## SrMgAg₅ (No. 119), +0.75% [001] uniaxial strain
hybrid DFT (HSE06) results
atomic volume: 21.4 Å^3/atom

## Al₅N₄As (No. 119)
DFT-PBEsol results
atomic volume: 12.3 Å^3/atom

## VPbO₂ (No. 166), +1% [11̄00] uniaxial strain
CHGNet 0.3.0 (machine-learned potential) results
atomic volume: 15.0 Å^3/atom

## HfSiGe₂O₈ (No. 47)
r2SCAN+rVV10 results
atomic volume: 9.8 Å^3/atom

## LaAg₃Al₂ (No. 65)
DFT-PBEsol results
atomic volume: 19.6 Å^3/atom
measured: LaAg3Al2 (P6/mmm): volume 20.21 Å³/atom (diffraction)

## TiIrRhAl6 (P4mm)
DFT (r2SCAN) results
atomic volume: 17.6 Å^3/atom

## M-YTaO₄, at 1.5 gigapascals
r2SCAN+SOC results
atomic volume: 12.1 Å^3/atom
measured: YTaO4 (P2/c) at ambient pressure: volume 12.25 Å³/atom (diffraction)

## SrNiSi (P4/nmm)
hybrid DFT (HSE06) results
atomic volume: 23.7 Å^3/atom

## ZrSHCl (No. 160)
DFT (LDA) results
atomic volume: 16.0 Å^3/atom

## Rb₂TeBr₄ (No. 139)
DFT (r2SCAN) results
atomic volume: 39.6 Å^3/atom

## Sc3As2S (Immm), at 10 GPa
PET-MAD-S 1.6 (machine-learned potential) results
atomic volume: 17.8 Å^3/atom

## Cu₂O₃ (No. 43)
DFT-PBEsol results
atomic volume: 9.7 Å^3/atom

## HfO2 (Pca21)
DFT (LDA) results
atomic volume: 10.7 Å^3/atom
measured: HfO2 (P21/c): volume 11.53 Å³/atom (diffraction)

## CaPt₃P (No. 107)
DFT-PBEsol results
atomic volume: 17.1 Å^3/atom

## RhCu₂Ga (No. 123), +2% [110] uniaxial strain
r2SCAN+SOC results
atomic volume: 12.8 Å^3/atom

## CsRbTeF6 (P3), -1% biaxial strain in the (0001) plane
vdW-DF3-opt1 results
remark: doubtful: it relaxed to a cell whose proportions differ from the given one's by over 8%
atomic volume: 18.2 Å^3/atom

## WPt₂Cu (No. 47)
EAM (force field) results
atomic volume: 14.8 Å^3/atom

## AgLa2C3O9F (P-6m2)
r2SCAN+D3(BJ) results
atomic volume: 12.3 Å^3/atom

## ZrAuGe₂ (No. 129)
OFR2 results
atomic volume: 17.8 Å^3/atom

## ZrPd3 (I4/mmm)
AM05 results
atomic volume: 15.7 Å^3/atom
measured: ZrPd3 (P63/mmc): volume 15.74 Å³/atom (diffraction)

## CsK₃H₄ (No. 139), at 4.5 gigapascals
DFT-PBEsol results
atomic volume: 19.7 Å^3/atom

## NaZnCl₃ (No. 148)
MACE-MPA-0 (machine-learned potential) results
atomic volume: 23.1 Å^3/atom

## W₂GaC (No. 194), at 3 gigapascals
DFT (r2SCAN) results
atomic volume: 13.1 Å^3/atom

## inverse perovskite Sr₃SnO, -0.8% [001] uniaxial strain
HSE12 results
atomic volume: 27.0 Å^3/atom